First-principles data

GGA-PBEsol run on Pb5Sn5S6Te4 in Cm, -2.4% biaxial strain in the (100) plane finished: E_strain = 12.55 meV per atom, mean in-plane stress (negative in compression) = -3.177 GPa
MACE-MPA-0 (machine-learned potential) run on magnesium mercury oxide MgHg5O6 in #8 finished: average volume per atom = 17.4 Å³ per atom
PBE+D3(BJ) run on magnesium phosphide Mg3P2 in #224 finished: calculated Eg (direct) = 1.227 eV; vs expt.: Mg3P2 (Ia-3): band gap 1.6 eV (approximate value)
MACE-MPA-0 (machine-learned potential) run on NbAlMo in P3m1 finished: average volume per atom = 16.3 Å³ per atom
DFT-LDA run on TiSi3O8 in #65, -1.6% biaxial strain in the (100) plane finished: conduction-band effective mass = 1.64 m_e
GGA-PBE run on AuSbO2 in #99 (remark: doubtful) finished: formation energy from the elements = -0.34 eV/atom
GGA-PBE run on ZrNbCN in P4mm, -1.5% biaxial strain in the (001) plane finished: average DOS within approximately ±0.4 eV of the Fermi level = 0.369 states/eV per atom, mean in-plane stress (negative in compression) = -10.47 GPa
SevenNet-l3i5 (machine-learned potential) run on rhombohedral BiFeO3 in R3c, at 7.5 GPa finished: average volume per atom = 11.7 Å³ per atom; vs expt.: BiFeO3 (R3c) at ambient pressure: volume 12.36 Å³/atom (296 K, diffraction)
GGA-PBEsol run on RbAlO2 in Fd-3m, on the lattice of KAlO2 finished: calculated band gap Eg = 3.42 eV
WC run on CdHgS2 in R3m, -0.5% uniaxial strain along [11-20] finished: average volume per atom = 24.8 Å³ per atom
GGA-PBEsol run on Sn5C3Ge2 in #156 (remark: doubtful: it includes the strain energy of another functional's geometry) finished: formation energy from the elements = 0.67 eV/atom
GGA-PBE run on hP12-WB2, +0.5% biaxial strain in the (10-10) plane finished: c = 14.13 Å, density = 12.21 g cm⁻³, ⟨dNN⟩ = 1.942 Å, d_min(B–first shell) = 1.739 Å, largest B–ligand distance in the first coordination shell = 1.861 Å, lattice strain Δd/d0 of the (10-10) planes = -0.270 %; vs expt.: unstrained WB2 (P63/mmc): a = 2.983, c = 13.879 Å (diffraction); unstrained WB2 (hexagonal): density 12.75 g/cm³
GGA-PBEsol run on dysprosium lanthanum nickel carbide DyLaNi2C4 in #38, +2.4% biaxial strain in the (001) plane finished: average DOS within approximately ±0.2 eV of the Fermi level = 0.979 states/eV per atom, spin polarization around the Fermi energy = -70.12 %, largest local spin magnetic moment μ_spin = 4.690 Bohr magnetons, E_strain = 11.43 meV per atom, mean in-plane stress (negative in compression) = 5.851 GPa
GGA-PBE run on C40 WSi2 finished: density = 9.758 g cm⁻³, ⟨dNN⟩ = 2.579 Å, length of lattice vector a = 4.614 Å, c = 6.646 Å, mean distance between the tungsten site and the 10 closest atoms = 2.635 Å; vs expt.: density 10.12 g/cm³ (CrSi2 type (C40), X-ray density), a = 4.614, c = 6.414 Å (hexagonal)
DFT-LDA run on molybdenum tungsten oxide MoWO6 in #123, +0.5% biaxial strain in the (001) plane (remark: without LO-TO splitting) finished: maximum zone-center phonon frequency (no LO-TO splitting) = 1009 cm^-1
optB88-vdW run on NbSSe in #186 finished: average volume per atom = 21.6 Å³ per atom